orthorhombic MnFeCo2Ni4 in Pmm2 by SevenNet-0 (machine-learned potential) -> K0 164 GPa
monoclinic Ga6BN2As5 in Cm by PET-OMat-S (machine-learned potential) -> K0 72 GPa
MnIr4Ge6 in I-42m by PBEsol (remark: not the ground state) -> K0 169 GPa
tetragonal Ti8Fe6CoIr in I4/mmm by PET-OMat-S (machine-learned potential) -> K0 180 GPa
orthorhombic Sr4InSi3 in Pmm2 by MACE-MPA-0 (machine-learned potential) -> K0 41 GPa
monoclinic Sc6ZrTiO2 in Cm by MACE-MPA-0 (machine-learned potential) -> K0 92 GPa
trigonal Hf4SnS8Te2 in P3m1 by r²SCAN+rVV10 -> K0 34 GPa
monoclinic Pd3IrGe4 in C2/m by MACE-MPA-0 (machine-learned potential) -> K0 136 GPa
cubic Cs2PdF6 in Fm-3m, fixed Fr2PdF6 cell by r2SCAN -> K0 13 GPa
RuNi2Ga in P4/mmm by PBEsol -> K0 225 GPa
orthorhombic AuCu2GaS4 in Ama2 by PET-OMAD-S (machine-learned potential) -> K0 86 GPa
rhombohedral In2Al2PSb3 in R3m by PET-OMAD-S (machine-learned potential) -> K0 50 GPa
monoclinic Zr4FeNiBi2 in Pm by MACE-MPA-0 (machine-learned potential) -> K0 87 GPa
Pt2Ag in I4/mmm by PET-OMat-S (machine-learned potential) -> K0 176 GPa
cubic Mn6FeAlO2 in Fm-3m by PET-OMat-S (machine-learned potential) -> K0 74 GPa
Hf4Cu3 in I4/mmm by PET-OMAD-S (machine-learned potential) -> K0 119 GPa
rhombohedral Zr5Si2C3 in R-3m, fixed Zr5Ga2C3 cell by PET-MAD-S 1.6 (machine-learned potential) -> K0 134 GPa
cubic La3RuSi in Pm-3m by SOGGA -> K0 63 GPa
CdFe2O4 in Imma by HSE06 -> K0 177 GPa
LuTaN2 in P63/mmc by PET-OMAD-S (machine-learned potential) -> K0 241 GPa
tetragonal Ba2YTaO6 in P4/mmm by MACE-MPA-0 (machine-learned potential) -> K0 127 GPa; vs measured: Ba2YTaO6 (Fm-3m): bulk modulus 157 GPa (powder, synchrotron X-ray diffraction in a diamond anvil cell)
orthorhombic SrPd2In in Pmmn by SevenNet-l3i5 (machine-learned potential) -> K0 46 GPa
trigonal CsMnCoCl6 in P312 by MACE-MPA-0 (machine-learned potential) -> K0 16 GPa
BaPd2Si in P63/mmc by PET-OMAD-S (machine-learned potential) -> K0 67 GPa